the Ag-Al compound AgAl [R-3m] (started as CuPt type) was studied in EAM (force field) (remark: doubtful: it relaxed to a cell whose proportions differ from the given one's by over 8%), where its atomic volume equals 16.6 A^3/atom. Within r2SCAN, hafnium titanate [Pmmm] (+0.75% uniaxial strain along [010]) is found to have an atomic volume of 11.5 A^3/atom. Within PBE, scheelite-type sodium lanthanum tungstate [I-4] (+1% uniaxial strain along [001]) is found to have a strain energy of 0.171 meV/atom and a tension-positive uniaxial stress of 0.748 GPa. A sheet of BiSb3Se6 was studied in LAK, where its ionization potential (IP) equals 5.71 eV. HfSi2O6 [C222] was studied in AM05 (remark: doubtful), where its harmonic average of the effective mass of holes over crystal directions equals 1.963 m0. GaAl2P2As [P3m1] was studied in revPBE, where its computed minimum direct band gap equals 1.555 eV. Within PW91, molybdenum vanadium nitride (MoVN2) [P4/mmm] (at 20 GPa) (remark: doubtful) is found to have a DOS within ~0.2 eV of E_F of 0.693 states/eV per atom. A two-dimensional (2D) nanosheet of HfPtSe2Te2 was studied in rSCAN (remark: doubtful), where its ionization potential (IP) equals 5.17 eV. Within MACE-MPA-0 (machine-learned potential), Sc2PBr3 [P4/mmm] is found to have a ΔE_f of -1.40 eV/atom. Within PBEsol, lead zinc telluride (PbZnTe2) [R-3m] is found to have a DOS within ~0.2 eV of E_F of 0.216 states/eV per atom and an average band velocity magnitude at E_F of 6.171 10⁵ m/s. Within PBE, osmium ruthenium boride (OsRuB4) [Pmm2] (-1% biaxial strain in the (001) plane) is found to have a DOS within ~0.2 eV of E_F of 0.211 states/eV per atom. Within PBE, beta-sodium disulfide [P6_3/mmc] (+0.5% uniaxial strain along [0001]) is found to have a unit-cell edge length a of 4.504 Å, a unit cell dimension c of 10.33 Å, a theoretical density of 2.015 g/cc, an avg. NN distance r_NN of 2.540 Å, a shortest S–X distance (X in the first shell) of 2.170 Å and a longest center-to-vertex distance in the S coordination polyhedron of 2.170 Å. As measured, unstrained NaS (β, Li2O2 type, P63/mmc) has a density of 2.05 g/cm³. As measured, unstrained NaS (P63/mmc) has a = 4.494, c = 10.228 Å (X-ray rotation and powder photographs). Within r2SCAN, cesium manganese sulfide (Cs2MnS2) [Ibam] (remark: not the ground state) is found to have an atomic volume of 33.4 A^3/atom. When Cs2MnS2 (Ibam) is measured, the volume is 33.54 Å³/atom (diffraction). Within PBE+D3, Ag3PO3 [R3c] (on the lattice of Ag3AsO3) is found to have a computed band gap E_g of 1.03 eV. Within PBE+D3(BJ), WReS2Te2 [Pm] is found to have a Re-site bond length averaged over the 3 nearest neighbours of 2.372 Å. Within PBEsol, Hf3ZrO8 [Pmm2] (at 2 GPa) is found to have a longest center-to-vertex distance in the Hf coordination polyhedron of 2.064 Å and a volume change of -1.004 %.